DFT results

Within r2SCAN+D3(BJ), the molybdenum phosphide MoP2 (Cmc21, #36) (uniaxially strained by -0.75% along [100]) is found to have a volume of 14.5 Å³ per atom.
Within DFT (r2SCAN), tetragonal WO3 (P4/ncc, #130) (uniaxially strained by -0.75% along [001]) is found to have an electron effective mass of 0.30 electron masses. Experiment gives unstrained WO3 (P21/c) an electron mass of 0.9 m_e (298 K, approximate value).
the barium titanium phosphide BaTiP2 (R-3m, #166) was studied in hybrid DFT (HSE06), where its calculated band gap equals 0.00 eV.
the cesium lutetium bismuth sulfide Cs2Lu2Bi2S (I4/mmm, #139) was studied in PET-OMat-S (machine-learned potential), where its volume equals 38.6 Å³ per atom.
the hafnium iron aluminum oxide Hf4FeAl2O (P-3m1, #164) was studied in PBEsol+DMFT, where its largest lasting moment of a d shell in the paramagnet equals 0.304 μB, its largest instantaneous moment of a d shell equals 1.710 μB and its mass enhancement of the quasiparticles equals 1.132.
Within hybrid DFT (HSE06), FePS (P21/c, #14) is found to have a calculated smallest direct gap of 1.758 eV.
Within DFT (r2SCAN), MgSnP2O8 (C2/m, #12) (remark: doubtful) is found to have a hole mass (harmonic mean over directions) of 2.037 m_e.
Within SG4, AlW8 intermetallic (I4/mmm, #139) is found to have a volume of 15.6 Å³ per atom.
A-type Lu2O3 (P-3m1) was studied in MACE-MPA-0 (machine-learned potential), where its volume equals 12.7 Å³ per atom. Experimentally, Lu2O3 (I213) has a volume of 14.02 Å³/atom (diffraction).
Na2SnBrI3 (I4mm, #107) (at 1.5 gigapascals) was studied in GLLB-SC, where its hole mass (harmonic mean over directions) equals 0.099 m_e.
Within r2SCAN+D3(BJ), C2H6S2 (P212121) (+3% shear strain between [100] and [010]) is found to have a hole mass (harmonic mean over directions) of 3.685 m_e, an energy relative to the unstrained cell of 0.249 meV/atom and a shear stress of 0.121 GPa.
Within DFT (r2SCAN), Y3Pd2Zn4 (C2/m) is found to have a formation energy of -0.64 eV per atom.